Calculated properties

Within DFT (PBEsol), TlAsS2 (P21/c, #14) is found to have a lattice constant a of 6.053 Å, a lattice constant b of 11.254 Å, a lattice constant c of 12.136 Å and a cell angle β of 104.67 degrees.
YIG (Y3Fe5O12) was studied in PBE+U, where its lattice constant a equals 12.493 Å. In the lab, it shows a = 12.376 Å.
Within r2SCAN0, La2O2(SO4) (C2/c) is found to have a lattice constant a of 14.354 Å, a lattice constant b of 4.272 Å, a lattice constant c of 8.353 Å and a cell angle β of 107.05 degrees. When it is measured, a = 14.349, b = 4.285, c = 8.386 Å (powder, neutron and X-ray diffraction, on the paper's own axes).
Within optB86b-vdW, α-Sr3(PO4)2 (R-3m, #166) is found to have a lattice constant a of 5.389 Å and a lattice constant c of 19.831 Å. When it is measured, a = 5.388, c = 19.786 Å (300 K, diffraction).
Within SCAN, CeMoO4Cl (Pc, #7) is found to have a lattice constant a of 9.566 Å, a lattice constant b of 5.823 Å, a lattice constant c of 7.841 Å and a cell angle β of 90.12 degrees.
Within PBE0, Sc5Sn3 (P63/mcm, #193) is found to have a lattice constant a of 8.400 Å and a lattice constant c of 6.082 Å. In the lab, Sc5Sn3 (P63/mcm) shows a = 8.35, c = 6.055 Å (diffraction).
Li2GeO3 (Cmc21, #36) was studied in optB86b-vdW, where its lattice constant a equals 9.628 Å, its lattice constant b equals 5.475 Å and its lattice constant c equals 4.884 Å. In the lab, Li2GeO3 (Cmc21) shows a = 9.634, b = 5.481, c = 4.843 Å (diffraction, on the paper's own axes).
Rb5Li6B11O22 (C2, #5) was studied in rVV10, where its lattice constant a equals 11.662 Å, its lattice constant b equals 7.151 Å, its lattice constant c equals 13.747 Å and its cell angle β equals 106.60 degrees.
Within rVV10, cubic Laves phase GdFe2 is found to have a lattice constant a of 7.305 Å. In the lab, it shows a = 7.4 Å (X-ray diffraction).
Lu5In3 (P63/mcm, #193) was studied in DFT (PBE), where its lattice constant a equals 8.891 Å and its lattice constant c equals 6.386 Å.
Within optB86b-vdW, zircon ErVO4 is found to have a lattice constant a of 7.079 Å and a lattice constant c of 6.245 Å. Measurements on it find a = 7.06, c = 6.24 Å (ZrSiO4 type).
C15 LaPt2 (Fd-3m) was studied in PBE+D3, where its lattice constant a equals 7.770 Å. In experiments on LaPt2 (Fd-3m), a = 7.776 Å (C15).
Within revTPSS, Rb4Ge(P2S6)2 (C2/c, #15) is found to have a lattice constant a of 12.729 Å, a lattice constant b of 8.341 Å, a lattice constant c of 24.069 Å and a cell angle β of 101.64 degrees.
Within OFR2, Heusler Ni2MnSn (Fm-3m, #225) is found to have a lattice constant a of 5.978 Å. When it is measured, a = 6.05 Å (L2_1 Heusler, 300 K, powder XRD).
KPb2Cl5 (P21/c) was studied in r2SCAN+rVV10 (remark: it relaxed far from the starting structure), where its lattice constant a equals 8.810 Å, its lattice constant b equals 7.871 Å, its lattice constant c equals 12.409 Å and its cell angle β equals 89.98 degrees.
Within DFT (r2SCAN), cubic Laves phase LuAl2 (Fd-3m, #227) is found to have a lattice constant a of 7.703 Å. As measured, LuAl2 (Fd-3m) has a = 7.742 Å (powder XRD).